Simulation summary

## GaAl2Sb2As in Imm2
HSE06@PBE results
calculated min. direct gap: 1.219 eV

## La₂ScTiO₆ in P4/mmm
PBE results
largest on-site spin moment: 0.263 μ_B

## Cu2V4O11 in C2/m
PBE results
ΔHf: -1.95 eV atom⁻¹

## AlHf₂NbO₈ in Cmm2
PBE results
hole effective mass (harmonic mean over directions): 1.922 m0

## NbTi3Si4 in Pmmm, -1.5% biaxial strain in the (100) plane
PBE results
density of states N(E) averaged over approximately EF ± 0.2 eV: 0.628 states/eV per atom
strain-induced change in total energy: 4.646 meV/atom
mean in-plane stress σ∥ (positive = tensile): -3.093 GPa

## tetragonal scheelite bismuth orthovanadate in I4₁/a, started as C2/c
PBE results
remark: without LO-TO splitting
highest Γ-point phonon frequency: 790 1/cm
observed: BiVO4 (C2/c): highest zone-centre phonon 831 cm⁻¹ (295 K, Raman scattering)

## Fe₄Co in Fmmm, -1.5% uniaxial strain along [100]
PBEsol results
spin polarisation of the electronic states near the Fermi level: 8.38 %
largest on-site spin moment: 2.366 μ_B
strain-induced change in total energy: 1.589 meV/atom
uniaxial stress (tension positive): -2.750 GPa

## YScN₂ in P3m1
PET-MAD-S 1.6 (machine-learned potential) results
remark: without LO-TO splitting
highest Γ-point phonon frequency: 611 1/cm

## MgZn₂O₃ in P6₃mc
PBE results
length of lattice vector a: 3.295 Å
c-axis length: 15.73 Å
ρ: 4.560 g/cc
average nearest-neighbor distance: 1.998 Å

## PbCaFeTaO₆ in F4̄3m, at 3 GPa
PET-OMat-S (machine-learned potential) results
volume: 12.2 A^3/atom

## W₄SeS₇ in Cm, -3% biaxial strain in the (100) plane
r2SCAN+D3(BJ) results
hole effective mass (harmonic mean over directions): 0.820 m0
strain-induced change in total energy: 34.12 meV/atom
mean in-plane stress σ∥ (positive = tensile): -10.26 GPa

## ZrNbO₄ in P4̄m2
r2SCAN results
calculated energy gap: 0.00 eV

## AgCuO in Cmme, +3.6% uniaxial strain along [001]
PBE results
length of lattice vector a: 6.009 Å
length of lattice vector b: 7.372 Å
c-axis length: 4.296 Å
ρ: 6.542 g/cc
average nearest-neighbor distance: 1.936 Å
minimum distance from Cu to its nearest neighbors: 1.830 Å

## TbCoPb in Pmc21
PBE results
ΔHf: -0.21 eV atom⁻¹

## B₃PAs₂ in Imm2, +1.6% biaxial strain in the (100) plane
PBEsol results
volume: 13.3 A^3/atom

## SnGeSi₂O₈ in P1, +0.75% uniaxial strain along [001]
PBEsol results
average electron effective mass: 1.02 m0

## PtNi₃Ge₂Si₂ in Pm
PBE results
volume: 13.8 A^3/atom

## Cs₃Bi₂ in C2/c, -1% uniaxial strain along [100]
MACE-MPA-0 (machine-learned potential) results
strain-induced change in total energy: 0.226 meV/atom
uniaxial stress (tension positive): -0.135 GPa

## stannic oxide (SnO₂) in P4₂/nmc
HSE06@PBE results
calculated min. direct gap: 2.365 eV
observed: SnO2 (P42/mnm): band gap 3.6 eV (n-type)

## HgMnTe₂ in P4̄m2, +0.75% biaxial strain in the (001) plane
LDA results
largest on-site spin moment: 3.923 μ_B
strain-induced change in total energy: 0.362 meV/atom
mean in-plane stress σ∥ (positive = tensile): 0.300 GPa

## InAuPdBi in F-43m
PBE results
density of states N(E) averaged over approximately EF ± 0.2 eV: 0.848 states/eV per atom
average Fermi velocity: 5.093 10⁵ m/s

## HfSi₄C₅ in R3m
LDA results
remark: doubtful: it includes the strain energy of another functional's geometry
ΔHf: -0.13 eV atom⁻¹

## molybdenum(IV) sulfide (MoS₂), two-dimensional (2D) nanosheet, +2.4% biaxial strain in its plane
RPBE results
average electron effective mass: 0.42 m0

## TiNiAl₂ in I4/mmm, +4.5% uniaxial strain along [001]
PBE results
min. optical phonon freq. at Γ (imag. as negative): 137.6 1/cm